Simulation summary

Calculations on Y4Mn5Al3 (C2/m) with r2SCAN+rVV10 yield a volume of 20 A^3/atom.
Calculations on Cr2NiB2 (Immm) with r2SCAN meta-GGA yield a volume of 9 A^3/atom.
With r2SCAN0, we obtain for Li1 O3 P1 (Aem2) a computed direct band gap of 9.16 eV, a mass density of 2.44 g/cc and an E_hull (compound itself excluded from the hull) of 12 meV per atom. Measurements on Li1 O3 P1 (monoclinic, P2/c) find a density of 2.461 g/cm³.
Calculations on F2 Hg1 Sr1 (R-3m) with HSE06 hybrid DFT yield a volume of 31 A^3/atom.
With r2SCAN+rVV10, we obtain for Lu2 O3 (Pnma) a volume of 12 A^3/atom. In experiments on Lu2 O3 (I213), the volume is 13.94 Å³/atom (diffraction).
Calculations on Br1 Cl4 Cs1 Tl4 (P-3m1) with r2SCAN meta-GGA yield a net magnetization of 0.0 μ_B/atom.
With r2SCAN+rVV10, we obtain for Nd1 Rb2 Sc1 Se4 (R-3m) a volume of 30 A^3/atom.
Calculations on Be1 Cu2 Se4 Si1 (Pc) with r2SCAN meta-GGA yield a mass density of 5.06 g/cc, an E_hull (compound itself excluded from the hull) of 7 meV per atom and a cohesive energy of the solid of 3.80 eV/atom.